## trigonal CsSrTlCl6 in P312, trigonal
DFT-r2SCAN results
volume per atom: 38 Å³ per atom

## rhombohedral InFeB2O6 in R-3, rhombohedral
MACE-MPA-0 (machine-learned potential) results
remark: not the ground state
volume per atom: 10 Å³ per atom

## W3Mo3Al2C4 in P-3m1
DFT-PBEsol results
volume per atom: 12 Å³ per atom

## hexagonal Mg3BN3 in P6_3/mmc, hexagonal
PET-OMat-S (machine-learned potential) results
volume per atom: 13 Å³ per atom
experiment: volume = 12.46 Å³/atom (diffraction)

## Ba3SrAsBiO in Imm2
DFT-HSE06 results
volume per atom: 34 Å³ per atom

## rhombohedral InBAl3N5 in R3m, rhombohedral
PET-MAD-S 1.6 (machine-learned potential) results
volume per atom: 10 Å³ per atom

## rhombohedral Cr3MoRu2 in R-3m, rhombohedral
DFT-r2SCAN results
volume per atom: 13 Å³ per atom

## hexagonal ScPt2Al3 in P6/mmm, hexagonal
DFT-PBEsol results
volume per atom: 16 Å³ per atom

## cubic BaSi2
DFT-r2SCAN results
volume per atom: 25 Å³ per atom
experiment: BaSi2 (P-3m1): volume = 25.20 Å³/atom (diffraction)

## orthorhombic BSeCl in Amm2, orthorhombic
DFT (LDA) results
volume per atom: 23 Å³ per atom

## Hg4SSe2Te in Amm2
DFT-PBEsol results
volume per atom: 29 Å³ per atom

## monoclinic Zn2Si2PAs3 in C2, monoclinic
r2SCAN+D4 results
volume per atom: 21 Å³ per atom

## orthorhombic BaLaPd6Au4 in Immm, orthorhombic
DFT-PBEsol results
volume per atom: 19 Å³ per atom

## trigonal HgMg3S2Te2 in P3m1, trigonal
HSEsol results
volume per atom: 28 Å³ per atom

## orthorhombic La2CdO2 in Fmmm, orthorhombic
DFT-HSE06 results
volume per atom: 23 Å³ per atom

## Ta3Cr5 in P4/mmm
HISS+SOC results
volume per atom: 14 Å³ per atom

## rhombohedral B4PAs2Sb in R3m, rhombohedral, -0.5% (11-20) biaxial strain
r2SCANh results
volume per atom: 14 Å³ per atom

## monoclinic Mg2CdZnSe4 in Cm, monoclinic
DFT-HSE06 results
volume per atom: 26 Å³ per atom

## monoclinic MgB2SeS3 in Cm, monoclinic, +0.75% (100) biaxial strain
DFT-HSE06 results
volume per atom: 18 Å³ per atom

## monoclinic BiSbTe in C2/m, monoclinic, under 1 GPa
rev-vdW-DF2 results
volume per atom: 34 Å³ per atom

## Mg2CdNi3Zn2 in Immm
DFT-HSE06 results
volume per atom: 14 Å³ per atom

## hexagonal Sr2PdCuAs2 in P-6m2, hexagonal
PET-MAD-S 1.6 (machine-learned potential) results
volume per atom: 23 Å³ per atom

## Ca2Rh in I4/mmm
SevenNet-0 (machine-learned potential) results
remark: doubtful: it relaxed to a cell whose proportions differ from the given one's by over 8%
volume per atom: 26 Å³ per atom

## cubic RuNi3Al4 in Im-3m, cubic
DFT-r2SCAN results
volume per atom: 12 Å³ per atom